We ran PBE+D3 on GaV4S8 (space group F-43m) and found that its atomic volume is 16.7 Å³/atom. In the lab, it shows a volume of 17.34 Å³/atom (diffraction).
We ran r²SCAN+D4 on InN and found that its atomic volume is 15.5 Å³/atom. In the lab, InN (P63mc) shows a volume of 15.39 Å³/atom (diffraction).
When LiNb3O8 (space group P21/c) is calculated with r²SCAN+rVV10, the atomic volume is 11.3 Å³/atom. Experiment gives LiNb3O8 (P21/c) a volume of 11.40 Å³/atom (diffraction).
We ran revPBE on Ag2WO4 (space group Pnn2) and found that its atomic volume is 15.8 Å³/atom.
When fluorite-type LaH2 is calculated with HSE06+D3, the atomic volume is 14.4 Å³/atom. Experiment gives it a volume of 15.09 Å³/atom (diffraction).
When olivine-type Cd2GeO4 (space group Pnma) is calculated with rVV10, the atomic volume is 14.3 Å³/atom. Measurements on it find a volume of 13.54 Å³/atom (diffraction).
We ran PBE+D3 on LaB4 (space group P4/mbm) and found that its atomic volume is 10.9 Å³/atom. As measured, it has a volume of 11.21 Å³/atom (diffraction).
When K4Nb6O17 (space group Pna21) is calculated with vdW-DF3-opt2, the atomic volume is 15.5 Å³/atom. In the lab, it shows a volume of 15.55 Å³/atom (diffraction).
We ran DFT (PBE) on B2 NiAl (space group Pm-3m) and found that its atomic volume is 12.1 Å³/atom. In the lab, it shows a volume of 11.96 Å³/atom (diffraction).
We ran AM05 on stannite Cu2ZnSnSe4 and found that its atomic volume is 22.8 Å³/atom. Measurements on Cu2ZnSnSe4 (I-42m) find a volume of 22.93 Å³/atom (diffraction).
We ran SCAN on Na (space group Im-3m) and found that its atomic volume is 37.0 Å³/atom. In the lab, it shows a volume of 37.71 Å³/atom (5 K, diffraction).
We ran revPBE+D3 on UB4 (space group P4/mbm) and found that its atomic volume is 9.4 Å³/atom. Measurements on it find a volume of 9.97 Å³/atom (diffraction).